Calculated properties

| Crystal | Symmetry | System | Method | Remark | Result | measured |
|---|---|---|---|---|---|---|
| AlMg₂NaTe₄ | I4̄2m | external pressure of 1.5 GPa | HSE06 | - | calculated minimum direct band gap 2.975 eV | - |
| Al₃NP₂ | P3m1 | external pressure of 5 GPa | HSE06 | - | calculated minimum direct band gap 0.958 eV | - |
| strontium peroxide | C2/c | - | HSE06 | - | calculated minimum direct band gap 5.420 eV | - |
| rutile tin dioxide | P4₂/mnm | biaxially strained by +3.6% in the (110) plane, cell otherwise fixed | HISS | - | calculated minimum direct band gap 3.074 eV | unstrained SnO2 (rutile, P42/mnm): band gap = 3.5 eV |
| Li₂Se₂SnSrTe₂ | Fmm2 | - | PBEsol+SOC | - | calculated minimum direct band gap 0.892 eV | - |
| Cs₂F₆RbRh | R3̄ | strained +2.25% in shear between [112̄0] and [0001] | r2SCAN | doubtful: this method may have relaxed the cell to another structure than the given one | calculated minimum direct band gap 2.774 eV | - |
| Ga₃Ge₃S₂Sb₃Se | P31m | +2% [112̄0] uniaxial strain, lateral dimensions fixed | HISS | - | calculated minimum direct band gap 1.049 eV | - |
| Mg2HgZn3Te6 | P3m1 | on the lattice of Cd2HgZn3Te6 | HSE06 | - | calculated minimum direct band gap 1.361 eV | - |
| As₂NaO₇Y | C2 | +2% [100] uniaxial strain, lateral dimensions fixed | v2-sregTM | - | calculated minimum direct band gap 4.091 eV | - |
| Ca₂HgP₂ | I4/mmm | - | r2SCAN0 | - | calculated minimum direct band gap 2.381 eV | - |
| ordered WAl₀.₅Ga₀.₅S₄ | Cm | strained +2.25% in shear between [010] and [100] | r2SCAN+SOC | doubtful: the gap is so narrow that the bands may be crossed or inverted | calculated minimum direct band gap 0.620 eV | - |
| M-type lutetium tantalate | C2/c | - | optB88-vdW | - | calculated minimum direct band gap 4.261 eV | - |
| ordered AgScS₁.₅Se₀.₅ | C2 | - | TPSSh | - | calculated minimum direct band gap 2.804 eV | - |
| AlBe₂CuS₄ | I4̄2m | - | PBEsol+D3 | - | calculated minimum direct band gap 2.473 eV | - |
| BiI₂O₂Y | P4mm | under biaxial strain of +1% in the (001) plane | GW (G0W0@r2SCAN) | - | calculated minimum direct band gap 3.544 eV | - |
| chalcopyrite magnesium silicon arsenide | - | under biaxial strain of -3% in the (110) plane | PBEsol | - | calculated minimum direct band gap 0.787 eV | unstrained MgSiAs2 (I-42d): band gap = 1.83 eV |
| BaCa₂Te₃ | P3̄m1 | in the Ca₂PbTe₃ lattice | HSE06 | - | calculated minimum direct band gap 2.901 eV | - |
| AlBN₂ | Pmn2₁ | - | PBEsol | - | calculated minimum direct band gap 4.441 eV | - |
| Ba3Ag2Cd2As4 | P-3m1 | - | B1WC | - | calculated minimum direct band gap 0.633 eV | - |
| ordered CdS₀.₅Te₀.₅ | Pmn2₁ | external pressure of 2 GPa | DD-PBE0 | - | calculated minimum direct band gap 1.361 eV | - |
| GeSi5 | Imm2 | - | HSE06 | - | calculated minimum direct band gap 1.674 eV | - |
| Pb4CdSTe4 | R3m | +1.2% shear strain between [11-20] and [1-100] | HSE12s+SOC | - | calculated minimum direct band gap 0.499 eV; strain energy per atom -1.217 meV atom⁻¹; shear stress τ -0.114 GPa | - |
| AsCs₂F₆Rb | Fm3̄m | - | PBEsol | - | calculated minimum direct band gap 4.486 eV | - |
| Ba₃HfO₉Zr₂ | P3̄m1 | strained +1.12% in shear between [0001] and [112̄0] | SCAN0 | - | calculated minimum direct band gap 6.153 eV | - |
| perovskite potassium zinc fluoride | - | under biaxial strain of +1.5% in the (001) plane | LDA | - | calculated minimum direct band gap 5.224 eV | - |
| MgZnTe2 | P-4m2 | +2.4% uniaxial strain along [001], other dimensions held | DD-r2SCANH | - | calculated minimum direct band gap 2.746 eV | - |
| Br₄Cl₂Rb₂Zr | C2/m | +2% axial strain in the [010] direction | DD-RSH-CAM | - | calculated minimum direct band gap 5.759 eV | - |
| BaO₆PbTi₂ | Pmm2 | - | PBEsol | - | calculated minimum direct band gap 2.155 eV | - |
| CaNaP | P4/nmm | - | rSCAN | - | calculated minimum direct band gap 1.907 eV | - |
| AgGaGeSe4 | I-4 | on the lattice of AgGaSiSe4 | PBEsol | - | calculated minimum direct band gap 1.076 eV | unstrained Ag0.5Ga0.5Ge0.5Se2 (alloy, I-42d): band gap = 1.86 eV |
| ordered Cd₀.₅Hg₀.₅Te | R3m | - | HSE06 | - | calculated minimum direct band gap 0.523 eV | - |
| Y3GaAl2N6 | P3m1 | - | LDA | - | calculated minimum direct band gap 2.286 eV | - |